Simulation summary

## tetragonal Ta4CuGa [No. 97]
DFT (PBEsol) results
enthalpy of formation: -0.12 eV/atom

## monoclinic Sr2FeCuO4 [No. 12], (2,2) superlattice
r2SCAN+rVV10 results
remark: not the ground state; doubtful
directionally averaged hole effective mass (harmonic mean): 0.834 m0

## CdHgC2N4 [R-3m], 1 + 1 superlattice
DFT (LDA) results
electron band mass: 0.64 m0

## monoclinic MgHfNbC [No. 10], (1,1) superlattice
PBEsol+DMFT results
largest local d moment surviving at long times in the paramagnet: 0.097 μ_B
largest instantaneous d-shell magnetic moment: 1.719 μ_B
mass enhancement factor: 1.054

## trigonal TiNbC [No. 164], (4,4) superlattice
r2SCAN+SOC results
DOS within ~0.4 eV of EF: 0.673 states/eV per atom

## tetragonal Co2TiSi2 [No. 139]
DFT (r2SCAN) results
DOS within ~0.4 eV of EF: 0.546 states/eV per atom

## tetragonal Lu2NbVCo8 [No. 115], (1,1) superlattice
PBEsol+SOC results
DOS within ~0.4 eV of EF: 1.416 states/eV per atom
largest local magnetic moment (spin contribution): 0.828 μ_B
maximum absolute local orbital moment: 0.031 μ_B

## tetragonal Ba4SbBiO [No. 107]
hybrid DFT (HSE06) results
calculated band gap Eg: 1.17 eV

## rhombohedral Hf3Zr3PtPd [No. 146], (1,1) superlattice
PET-OMat-S (machine-learned potential) results
volume per atom: 20.2 Å³ per atom

## cubic antiperovskite Sr3SiO
hybrid DFT (HSE06) results
remark: doubtful: the gap is so narrow that the bands may be inverted
directionally averaged hole effective mass (harmonic mean): 0.072 m0

## monoclinic InSeH [No. 6]
DFT (LDA) results
remark: doubtful: it relaxed to a cell whose proportions differ from the given one's by over 8%
directionally averaged hole effective mass (harmonic mean): 1.043 m0

## trigonal NbSeS [No. 164], (4,4) superlattice
r2SCAN+D3(BJ) results
theoretical density: 5.496 g/cm³
average distance from each atom to its closest neighbor: 2.524 angstrom
lattice parameter a: 3.421 angstrom
unit-cell parameter c: 24.32 angstrom
average distance d_avg from Se to the 3 nearest atoms: 2.592 angstrom
average distance d_avg from S to the 3 nearest atoms: 2.477 angstrom

## ScCu2 [Imma]
hybrid DFT (HSE06) results
calculated band gap Eg: 0.00 eV

## tetragonal Co2HfGe2 [No. 139]
DFT (r2SCAN) results
volume per atom: 14.1 Å³ per atom

## Y2Pt2NiPdIn2 [P3m1], 1 + 1 superlattice
DFT (r2SCAN) results
theoretical density: 10.18 g/cm³
average distance from each atom to its closest neighbor: 2.772 angstrom
lattice parameter a: 4.521 angstrom
unit-cell parameter c: 8.872 angstrom
average distance d_avg from Pd to the 11 nearest atoms: 2.952 angstrom
average distance d_avg from Ni to the 11 nearest atoms: 2.886 angstrom

## beta-CuCNS [No. 186]
hybrid DFT (HSE06) results
volume per atom: 17.9 Å³ per atom
lab value: CuCNS (Pbca): volume 16.53 Å³/atom (diffraction)